crystal, space group, system, functional, remark, result, lab value
Sr2CaTeO6, P2_1/c, -, r2SCAN+rVV10, -, cell volume per atom 13.8 Å³/atom, volume 13.91 Å³/atom (diffraction)
NaCaAlF6, P-31c, -, r²SCAN, -, incompressibility 71 GPa, -
orthorhombic calcium titanate, Pnma, -, r2SCAN+rVV10, -, magnetization M 0.00 μB per atom, -
(010) HfBeBi surface, Cmcm, -, "learned potential, on a structure that it relaxed and DFT didn't", -, "H adsorption energy from a machine-learned potential (geometry optimized with that potential, not DFT) 0.06 eV; O adsorption energy from a machine-learned potential (geometry optimized with that potential, not DFT) -0.15 eV; E_ads(H) − E_ads(O) from an MLIP (MLIP-relaxed structure, no DFT relaxation) 0.20 eV", -
ScOsB2, Pnma, -, r2SCAN+rVV10, -, formation energy per atom -0.74 eV/atom, -
(010) Sr2NiGe3 surface, Fmmm, treated as non-magnetic, r²SCAN, -, work function φ 2.01 eV, -
HfRhCu2, I4/mmm, -, r²SCAN, -, magnetization M 0.00 μB per atom, -
(100) wurtzite-derived cadmium germanium nitride surface, -, -, r2SCAN+rVV10, -, IP 5.41 eV, -
Ni5(PO4)4, P-1, -, r²SCAN, -, highest magnetic moment on any atom 1.63 μB; magnetization 0.36 T, -
Mg2TiO4, Cmmm, -, r2SCAN+U, -, magnetization M 0.00 μB per atom, -
(211) Cu8Ag surface, I4/mmm, -, r²SCAN, -, work function φ 4.48 eV, -
(115) Ti2Co7 surface, Fmmm, -, r²SCAN, -, surface formation energy 2.46 J m⁻², -
CuGaTeSe, Cc, -, r²SCAN, -, formation energy per atom -0.45 eV/atom, -
Rb3CaNb4(PO4)8, P1, -, PBEsol, the magnetic order is undecided, magnetization M 0.02 μB per atom, -
(100) Pt3Ga5Ge surface, C2/c, -, r²SCAN, "on the PtGaGe side of (100), next to Ga and Ge", N2 dissociated-state energy with the fragments next to each other (r2SCAN meta-GGA) 2.52 eV, -
CsCl-type TlI, Pm-3m, -, an optimally tuned hybrid with spin-orbit coupling, -, calculated bandgap energy 1.66 eV, TlI (Cmcm): band gap 2.79 eV
Ni2B (dinickel boride), I4/mcm, Ar_{i} defect, r²SCAN, -, ΔV_rel(Ar_i) 30.5 Å³; change in the cell's net magnetic moment due to a single argon interstitial 0.00 μB, -
TiV2Mo3B4, Amm2, -, r²SCAN, -, crystal density 7.41 g/cm3; E_hull (compound itself excluded from the hull) 2 meV atom⁻¹; cohesive energy 6.28 eV/atom; N(EF) 0.29 per eV per atom, -
NaCl-type magnesium selenide, -, -, HSE06, -, calculated smallest valence-to-conduction band separation at the same k-point 3.61 eV, "MgSe (zinc blende, F-43m): band gap 4.05 eV (300 K)"
ScSbTe3, R3m, "gap: HSE06, wavelength: 589, thickness: 500", r²SCAN, -, calculated EP at the smallest direct gap 1.74 eV, -
Zn7In16AlO32, P-43m, -, r2SCANh, -, calculated bandgap energy 0.00 eV, -
Bi2OS2, C2/m, -, HSE06, -, calculated bandgap energy 2.06 eV, "Bi2OS2 (tetragonal layered, CeOBiS2 type, P4/nmm): band gap 0.99 eV (powder, diffuse reflectance)"
(331) V3W4Mo4 surface, C2/m, -, r²SCAN, -, work function φ 4.11 eV, -
PuNiGa, P-62m, -, r²SCAN, -, particle elongation (Gibbs–Wulff construction) 1.02; Wulff shape flatness 1; surface energy weighted by Wulff facet area fractions 1.32 J m⁻²; 5 nm particle formation energy -0.322 eV/atom, -
(121) Pr3Ag4Sn4 surface, Immm, -, RPBE, -, energy of nitrogen adsorption with the revised Perdew–Burke–Ernzerhof (RPBE) functional -0.29 eV, -
HoNiAl4, Cmcm, -, r²SCAN, -, cell volume per atom 16.9 Å³/atom, -
TlPO4, Cmcm, (112) surface, r2SCAN+rVV10, -, electron affinity Eea calculated with a semilocal XC functional 6.47 eV; ionisation potential from a semi-local functional 7.92 eV, -
CdAl4As4Se, R3m, -, HSE06+D3, -, magnetization M 0.00 μB per atom, -
KCuHfTe3, P2_1/m, -, r2SCAN+rVV10, -, magnetization M 0.00 μB per atom, -
beta′-AgZn, Pm-3m, -, r²SCAN, -, formation energy per atom -0.03 eV/atom, "formation enthalpy -6.27 kJ/mol (β-brass (B2), 298 K)"
Zr6Cr7, C2/m, -, r²SCAN, -, cell volume per atom 18.2 Å³/atom, -
SrRh4As2, P42/mnm, (221) surface, r²SCAN, -, surface formation energy 1.32 J m⁻², -